{"compound": "TiNb6N7", "space_group": "R-3m, rhombohedral", "method": "PET-OMat-S (machine-learned potential)", "Voigt–Reuss–Hill shear modulus [GPa]": 81.56, "Young's modulus (Voigt–Reuss–Hill average) [GPa]": 222.6, "C11 [GPa]": 381.9, "C12 [GPa]": 168.7, "C13 [GPa]": 262.2, "C33 [GPa]": 324.2}
{"compound": "TiNbAl4", "space_group": "Amm2, orthorhombic", "method": "PET-OMAD-S (machine-learned potential)", "Voigt–Reuss–Hill shear modulus [GPa]": 71.00, "Young's modulus (Voigt–Reuss–Hill average) [GPa]": 175.1}
{"compound": "zinc-blende cadmium telluride", "space_group": "F-43m, cubic", "method": "PET-OMat-S+D3(BJ) (machine-learned potential)", "Voigt–Reuss–Hill shear modulus [GPa]": 9.62, "Young's modulus (Voigt–Reuss–Hill average) [GPa]": 26.58, "C11 [GPa]": 44.18, "C12 [GPa]": 34.17, "C44 [GPa]": 14.86, "ν_H": 0.382, "measured": "shear modulus = 14.2 GPa, Young's modulus = 36.52 GPa (cubic), C11 = 53.3 GPa (single crystal, 293 K, ultrasonic), C12 = 36.7 GPa (cubic), C44 = 20.61 GPa (zinc blende, 77 K), Poisson's ratio = 0.4"}
{"compound": "rock-salt gallium(III) arsenide", "space_group": "Fm-3m, cubic", "method": "CHGNet 0.3.0 (machine-learned potential)", "Voigt–Reuss–Hill shear modulus [GPa]": 9.27, "Young's modulus (Voigt–Reuss–Hill average) [GPa]": 26.00, "total energy per atom referenced to the zinc-blende (B3) structure [meV per atom]": 182.7, "ν_H": 0.402, "polycrystalline longitudinal elastic wave velocity v_l [km s⁻¹]": 3.075, "aggregate shear-wave velocity V_S [km s⁻¹]": 1.245, "measured": "GaAs (F-43m): Young's modulus = 117 GPa, Poisson's ratio = 0.244 (isotropic average of measured elastic constants), longitudinal speed of sound = 5.24 km/s, transverse speed of sound = 3.35 km/s (single crystal, 300 K, piezoelectrically active shear mode); GaAs (phase not stated): shear modulus = 46.6 GPa (isotropic average)"}
{"compound": "GaAlNSb", "space_group": "Pm", "method": "PET-OMat-S (machine-learned potential)", "Voigt–Reuss–Hill shear modulus [GPa]": 30.74, "Young's modulus (Voigt–Reuss–Hill average) [GPa]": 81.63, "ν_H": 0.328, "polycrystalline longitudinal elastic wave velocity v_l [km s⁻¹]": 4.815, "aggregate shear-wave velocity V_S [km s⁻¹]": 2.438, "Debye characteristic temperature from elastic data [K]": 306.8}
{"compound": "In4SbAs3", "space_group": "P-43m", "method": "PBE+D3", "remark": "doubtful: the k-mesh, or the interpolation on it, may be too coarse", "Voigt–Reuss–Hill shear modulus [GPa]": 19.88, "Young's modulus (Voigt–Reuss–Hill average) [GPa]": 52.46, "C11 [GPa]": 66.11, "C12 [GPa]": 39.62, "C44 [GPa]": 26.10, "ν_H": 0.320}
{"compound": "GaAl3O6", "space_group": "R-3, rhombohedral", "method": "r2SCAN", "Voigt–Reuss–Hill shear modulus [GPa]": 127.6, "Young's modulus (Voigt–Reuss–Hill average) [GPa]": 317.3, "C11 [GPa]": 461.0, "C12 [GPa]": 146.2, "C13 [GPa]": 79.80}
{"compound": "niobium phosphide", "space_group": "P-6m2, hexagonal", "system": "on the lattice of WP", "method": "PET-OMAD-S (machine-learned potential)", "Voigt–Reuss–Hill shear modulus [GPa]": 121.7, "Young's modulus (Voigt–Reuss–Hill average) [GPa]": 316.1, "C11 [GPa]": 318.7, "C12 [GPa]": 178.6, "C13 [GPa]": 243.1, "C33 [GPa]": 507.5}
{"compound": "Fe3Pd2", "space_group": "I4/mmm, tetragonal", "method": "EAM (force field)", "Voigt–Reuss–Hill shear modulus [GPa]": 47.81, "Young's modulus (Voigt–Reuss–Hill average) [GPa]": 131.3, "ν_H": 0.373, "polycrystalline longitudinal elastic wave velocity v_l [km s⁻¹]": 4.883, "aggregate shear-wave velocity V_S [km s⁻¹]": 2.196, "Debye characteristic temperature from elastic data [K]": 315.7}
{"compound": "Cd2Zn2S3Se", "space_group": "Pmm2, orthorhombic", "method": "Stillinger-Weber (force field)", "Voigt–Reuss–Hill shear modulus [GPa]": 33.14, "Young's modulus (Voigt–Reuss–Hill average) [GPa]": 85.89, "ν_H": 0.296, "polycrystalline longitudinal elastic wave velocity v_l [km s⁻¹]": 4.878, "aggregate shear-wave velocity V_S [km s⁻¹]": 2.626, "Debye characteristic temperature from elastic data [K]": 307.2}
{"compound": "HgSe2", "space_group": "Pa-3, cubic", "method": "PET-MAD-S 1.6 (machine-learned potential)", "Voigt–Reuss–Hill shear modulus [GPa]": 9.75, "Young's modulus (Voigt–Reuss–Hill average) [GPa]": 27.34, "C11 [GPa]": 53.22, "C12 [GPa]": 43.37, "C44 [GPa]": 15.36}
{"compound": "YNbB4", "space_group": "Pmmm, orthorhombic", "method": "PET-OMAD-S (machine-learned potential)", "Voigt–Reuss–Hill shear modulus [GPa]": 183.5, "Young's modulus (Voigt–Reuss–Hill average) [GPa]": 424.8, "ν_H": 0.158, "polycrystalline longitudinal elastic wave velocity v_l [km s⁻¹]": 8.624, "aggregate shear-wave velocity V_S [km s⁻¹]": 5.499, "Debye characteristic temperature from elastic data [K]": 828.0}
{"compound": "In3As2Sb", "space_group": "Pm", "method": "MACE-MPA-0+D3(BJ) (machine-learned potential)", "Voigt–Reuss–Hill shear modulus [GPa]": 17.67, "Young's modulus (Voigt–Reuss–Hill average) [GPa]": 47.48, "ν_H": 0.343, "calculated Vickers hardness (empirical relation) [GPa]": 2.668, "polycrystalline longitudinal elastic wave velocity v_l [km s⁻¹]": 3.647, "aggregate shear-wave velocity V_S [km s⁻¹]": 1.782}
{"compound": "tantalum hemicarbide", "space_group": "Fd-3m, cubic", "method": "PET-OMat-S (machine-learned potential)", "remark": "doubtful: the cell is unstable against strain in DFT", "Voigt–Reuss–Hill shear modulus [GPa]": 50.34, "Young's modulus (Voigt–Reuss–Hill average) [GPa]": 141.0, "C11 [GPa]": 259.7, "C12 [GPa]": 225.6, "C44 [GPa]": 99.83}
{"compound": "Hg3Bi2", "space_group": "Pn-3m, cubic", "method": "PET-MAD-S 1.6 (machine-learned potential)", "Voigt–Reuss–Hill shear modulus [GPa]": 2.20, "Young's modulus (Voigt–Reuss–Hill average) [GPa]": 6.47, "C11 [GPa]": 39.96, "C12 [GPa]": 35.12, "C44 [GPa]": 2.06}
{"compound": "gallium(III) phosphide", "space_group": "F-43m, cubic", "system": "on the lattice of GaAs", "method": "MACE-MPA-0 (machine-learned potential)", "Voigt–Reuss–Hill shear modulus [GPa]": 36.22, "Young's modulus (Voigt–Reuss–Hill average) [GPa]": 84.55, "C11 [GPa]": 83.72, "C12 [GPa]": 21.65, "C44 [GPa]": 40.16, "ν_H": 0.167, "measured": "unstrained GaP (F-43m): shear modulus = 55.3 GPa (isotropic average of measured elastic constants), C11 = 140.5 GPa (quoted from Yogurtcu et al. 1981), Poisson's ratio = 0.31 (single crystal); unstrained GaP (cubic, F-43m): C12 = 62.5 GPa (single crystal), C44 = 71.6 GPa (single crystal, 298 K); unstrained GaP (zincblende, F-43m): Young's modulus = 142.9 GPa (isotropic polycrystal average)"}
{"compound": "CsRbPtCl3Br3", "space_group": "R3m, rhombohedral", "method": "PBE", "Voigt–Reuss–Hill shear modulus [GPa]": 4.89, "Young's modulus (Voigt–Reuss–Hill average) [GPa]": 12.41, "C11 [GPa]": 15.94, "C12 [GPa]": 5.70, "C13 [GPa]": 5.30}
{"compound": "zinc-blende ZnS", "method": "CHGNet 0.3.0 (machine-learned potential)", "Voigt–Reuss–Hill shear modulus [GPa]": 15.73, "Young's modulus (Voigt–Reuss–Hill average) [GPa]": 43.15, "C11 [GPa]": 70.53, "C12 [GPa]": 48.83, "C44 [GPa]": 20.18, "ν_H": 0.372, "measured": "shear modulus = 33 GPa (cubic, polycrystal, 293 K, isotropic average from single-crystal data), Young's modulus = 74.5 GPa (zinc blende), C11 = 107.9 GPa (cubic, single crystal, 298 K), C12 = 65.3 GPa (zincblende, 300 K), C44 = 44.83 GPa (cubic, single crystal, 300 K, ultrasonic), Poisson's ratio = 0.29 (sphalerite, CVD material)"}
{"compound": "CoNi2Sn6", "space_group": "P-3m1, trigonal", "method": "SevenNet-0 (machine-learned potential)", "Voigt–Reuss–Hill shear modulus [GPa]": 20.15, "Young's modulus (Voigt–Reuss–Hill average) [GPa]": 55.98, "C11 [GPa]": 109.4, "C12 [GPa]": 69.28, "C13 [GPa]": 73.15, "C33 [GPa]": 104.6}
{"compound": "In6AsSb5", "space_group": "Cm", "method": "PET-MAD-S 1.6 (machine-learned potential)", "Voigt–Reuss–Hill shear modulus [GPa]": 21.11, "Young's modulus (Voigt–Reuss–Hill average) [GPa]": 54.79, "ν_H": 0.297, "calculated Vickers hardness (empirical relation) [GPa]": 3.188, "polycrystalline longitudinal elastic wave velocity v_l [km s⁻¹]": 3.609, "aggregate shear-wave velocity V_S [km s⁻¹]": 1.938}
{"compound": "Zn5STe4", "space_group": "R3m, rhombohedral", "method": "Stillinger-Weber (force field)", "Voigt–Reuss–Hill shear modulus [GPa]": 26.78, "Young's modulus (Voigt–Reuss–Hill average) [GPa]": 71.18, "C11 [GPa]": 115.6, "C12 [GPa]": 57.08, "C13 [GPa]": 45.33, "C33 [GPa]": 101.3}
{"compound": "Hg6S5Se", "space_group": "P3m1, trigonal", "method": "LDA", "remark": "doubtful", "Voigt–Reuss–Hill shear modulus [GPa]": 14.81, "Young's modulus (Voigt–Reuss–Hill average) [GPa]": 41.28, "C11 [GPa]": 85.42, "C12 [GPa]": 60.11, "C13 [GPa]": 48.58, "C33 [GPa]": 98.22}
{"compound": "YAl3O6", "space_group": "R3, rhombohedral", "method": "LDA", "Voigt–Reuss–Hill shear modulus [GPa]": 113.0, "Young's modulus (Voigt–Reuss–Hill average) [GPa]": 287.3, "C11 [GPa]": 405.4, "C12 [GPa]": 169.7, "C13 [GPa]": 107.3}
{"compound": "HfZrSi2O8", "space_group": "I-4m2", "method": "PBE", "Voigt–Reuss–Hill shear modulus [GPa]": 100.3, "Young's modulus (Voigt–Reuss–Hill average) [GPa]": 259.3, "C11 [GPa]": 383.0, "C12 [GPa]": 59.52, "C13 [GPa]": 142.9}
{"compound": "Hg2Cd2S3Se", "space_group": "P3m1, trigonal", "method": "LDA", "Voigt–Reuss–Hill shear modulus [GPa]": 16.35, "Young's modulus (Voigt–Reuss–Hill average) [GPa]": 45.10, "C11 [GPa]": 84.90, "C12 [GPa]": 53.93, "C13 [GPa]": 46.16, "C33 [GPa]": 97.16}
{"compound": "Hf3Mo3Sn2", "space_group": "R32, rhombohedral", "method": "SevenNet-l3i5 (machine-learned potential)", "Voigt–Reuss–Hill shear modulus [GPa]": 45.95, "Young's modulus (Voigt–Reuss–Hill average) [GPa]": 124.7, "C11 [GPa]": 200.6, "C12 [GPa]": 111.8, "C13 [GPa]": 119.1, "C33 [GPa]": 212.1}
{"compound": "AuCuI2", "space_group": "R3m", "method": "PET-OMat-S (machine-learned potential)", "Voigt–Reuss–Hill shear modulus [GPa]": 10.04, "Young's modulus (Voigt–Reuss–Hill average) [GPa]": 27.51, "C11 [GPa]": 46.81, "C12 [GPa]": 25.81, "C13 [GPa]": 28.48, "C33 [GPa]": 62.91}
{"compound": "Al2AsSb", "space_group": "P3m1, trigonal", "method": "PBEsol", "Voigt–Reuss–Hill shear modulus [GPa]": 31.91, "Young's modulus (Voigt–Reuss–Hill average) [GPa]": 81.45, "C11 [GPa]": 107.0, "C12 [GPa]": 41.24, "C13 [GPa]": 30.99}
{"compound": "Sn2SSe", "space_group": "R-3m, rhombohedral", "method": "PBE", "Voigt–Reuss–Hill shear modulus [GPa]": 29.63, "Young's modulus (Voigt–Reuss–Hill average) [GPa]": 74.44, "C11 [GPa]": 88.39, "C12 [GPa]": 26.62, "C13 [GPa]": 38.13, "C33 [GPa]": 75.67}
{"compound": "AlBAs2", "space_group": "R3m, rhombohedral", "method": "SevenNet-l3i5 (machine-learned potential)", "Voigt–Reuss–Hill shear modulus [GPa]": 33.15, "Young's modulus (Voigt–Reuss–Hill average) [GPa]": 86.30, "C11 [GPa]": 107.1, "C12 [GPa]": 45.00, "C13 [GPa]": 48.52, "C33 [GPa]": 169.5}
{"compound": "iron palladium", "space_group": "Pm-3m, cubic", "method": "EAM (force field)", "remark": "not the ground state", "Voigt–Reuss–Hill shear modulus [GPa]": 42.68, "Young's modulus (Voigt–Reuss–Hill average) [GPa]": 118.2, "C11 [GPa]": 186.7, "C12 [GPa]": 162.0, "C44 [GPa]": 91.29, "ν_H": 0.384}
{"compound": "PtPdSi", "space_group": "F-43m, cubic", "method": "SevenNet-0 (machine-learned potential)", "Voigt–Reuss–Hill shear modulus [GPa]": 40.47, "Young's modulus (Voigt–Reuss–Hill average) [GPa]": 112.9, "C11 [GPa]": 228.3, "C12 [GPa]": 155.2, "C44 [GPa]": 43.32, "ν_H": 0.395}